Simulation summary

DFT-PBEsol run on MgAgAs-type TiPtGe, [001] axis strained uniaxially by +2.4% finished: lowest optical phonon frequency at Γ (imaginary shown as negative) = 193.8 cm^-1
PBE+D3(BJ) run on In₈Te₂Se₅S, free-standing 2D crystal, -1.5% in-plane uniaxial strain perpendicular to the shortest lattice vector finished: m_e* = 0.18 mₑ
DFT-PBEsol run on BaHfZn2 in P4/mmm, +1% uniaxial strain along [110] finished: lowest optical phonon frequency at Γ (imaginary shown as negative) = 64.29 cm^-1
GFN1-xTB (tight binding) run on γ-trisilicon tetranitride, (001) biaxial strain, ε = +2.4% finished: m_e* = 0.93 mₑ; vs experiment: Si3N4 (amorphous): electron mass = 0.5 m_e (film, approximate value)
DFT-r2SCAN run on Ir₂GeSi₂ in I4/mmm, (001) biaxial strain, ε = +0.75% finished: density of states within about 0.2 eV of the Fermi energy = 0.369 states/eV per atom, energy relative to the unstrained structure = 1.923 meV/atom, average in-plane stress (tensile positive) = 2.419 GPa
SevenNet-l3i5 (machine-learned potential) run on CaZnO₂ in P4̄m2 finished: lowest optical phonon frequency at Γ (imaginary shown as negative) = 154.7 cm^-1
DFT-PBEsol run on YInGaN₃ in C2/m, at p = 12 GPa finished: distance from N to its farthest first-shell neighbor = 2.440 angstrom, volumetric change = -5.874 %
CHGNet 0.3.0+D3(BJ) (machine-learned potential) run on orthorhombic zinc germanium dinitride, (001) biaxial strain, ε = -2.4% finished: V/N = 11.1 A^3/atom; vs experiment: unstrained ZnGeN2 (Pna21): volume = 11.40 Å³/atom (diffraction)
GFN1-xTB (tight binding) run on Sn₂GeSi in P4̄m2, (001) biaxial strain, ε = -1.5% finished: V/N = 27.6 A^3/atom
DFT-PBEsol run on Ni2AsBr in P-6m2, at 10 GPa finished: unit-cell parameter a = 3.515 angstrom, unit-cell parameter c = 5.373 angstrom, theoretical density = 7.862 g/cm^3, mean distance to the closest neighbouring atom = 2.398 angstrom, shortest center-to-vertex distance in the Ni coordination polyhedron = 2.359 angstrom, distance from Ni to its farthest first-shell neighbor = 2.514 angstrom
DFT-PBE run on SrBaZr₂O₆ in P4/mmm finished: lowest optical phonon frequency at Γ (imaginary shown as negative) = -93.23 cm^-1
MACE-MPA-0 (machine-learned potential) run on Nb₂W₅ in C2/m finished: formation energy per atom = -0.06 eV atom⁻¹
DFT-r2SCAN run on tungsten digermanide (WGe₂) in I4/mmm, at p = 4.5 GPa (remark: without LO-TO splitting) finished: maximum zone-center phonon frequency (no LO-TO splitting) = 282 cm^-1
DFT-PBEsol run on Ti₃Nb₂N₅ in R3̄m finished: density of states within about 0.2 eV of the Fermi energy = 0.388 states/eV per atom
DFT-r2SCAN run on Rb₃Bi in Fm3̄m, at p = 2 GPa finished: m_e* = 0.13 mₑ
CHGNet 0.3.0 (machine-learned potential) run on rock-salt YSb in Fm-3m finished: V/N = 30.0 A^3/atom; vs experiment: volume = 29.28 Å³/atom (diffraction)
DFT (LDA) run on SiGe5Sb8 in Pm finished: V/N = 31.9 A^3/atom
DFT (LDA) run on Nb₂TiVO₈ in Cm, +1.5% uniaxial deformation along [001], cell otherwise fixed finished: total magnetic moment per atom = 0.19 μB/atom
SevenNet-0+D3(BJ) (machine-learned potential) run on Sb₄OSe₄Te in Cm finished: lowest optical phonon frequency at Γ (imaginary shown as negative) = -38.76 cm^-1
DFT-PBE run on Li₃Co₄O₄F₃ in I4/mmm finished: V/N = 9.2 A^3/atom
PW91 run on aluminium nitride (AlN) finished: calculated E_gap = 4.05 eV; vs experiment: band gap = 6.2 eV (2H, 300 K)
r2SCAN+rVV10 run on TaMoTe₄, free-standing 2D crystal (remark: doubtful: it includes the strain energy of another functional's geometry) finished: formation energy per atom = -0.24 eV atom⁻¹
vdW-DF-cx run on MoVS₄ in P6̄m2, at p = 0.5 GPa finished: total magnetic moment per atom = 0.12 μB/atom
PET-MAD-S 1.6 (machine-learned potential) run on InScAl2O6 in P21/c, -1% biaxial strain in the (001) plane finished: energy relative to the unstrained structure = 1.998 meV/atom, average in-plane stress (tensile positive) = -3.034 GPa
PBE+D3(BJ) run on Pd₃TeSe₅ in P3m1 finished: formation energy per atom = -0.30 eV atom⁻¹
DFT (LDA) run on ScZnInO₄ in R3m, (0001) biaxial strain, ε = +2% finished: energy relative to the unstrained structure = 9.788 meV/atom, average in-plane stress (tensile positive) = 6.123 GPa
GFN1-xTB (tight binding) run on Al₅P₄As in Cm finished: bulk modulus B_0 = 69 GPa
GLLB-SC run on Zn3SSe2 in Cmc21 finished: hole eff. mass (directional harmonic avg.) = 0.405 mₑ
DFT-PBEsol run on NbTiV₂Si₄ in Pmmm, (010) biaxial strain, ε = -2% finished: unit-cell parameter a = 3.343 angstrom, unit cell dimension b = 4.399 angstrom, unit-cell parameter c = 7.312 angstrom, theoretical density = 5.482 g/cm^3, mean distance to the closest neighbouring atom = 2.447 angstrom, shortest center-to-vertex distance in the Nb coordination polyhedron = 2.551 angstrom
PW91 run on CrRh₃ in Pm3̄m finished: density of states within about 0.2 eV of the Fermi energy = 0.988 states/eV per atom, Fermi-surface average of v_F = 4.670 10⁵ m/s, electron spin polarization in an energy window around E_F = 37.11 %, maximum local spin moment = 1.815 Bohr magnetons
revPBE run on hafnium(IV) telluride (HfTe₂), free-standing 2D crystal finished: calculated E_gap = 0.00 eV
PBEsol+D3(BJ) run on ZnPb₃ in P6₃/mmc finished: density of states within about 0.2 eV of the Fermi energy = 0.502 states/eV per atom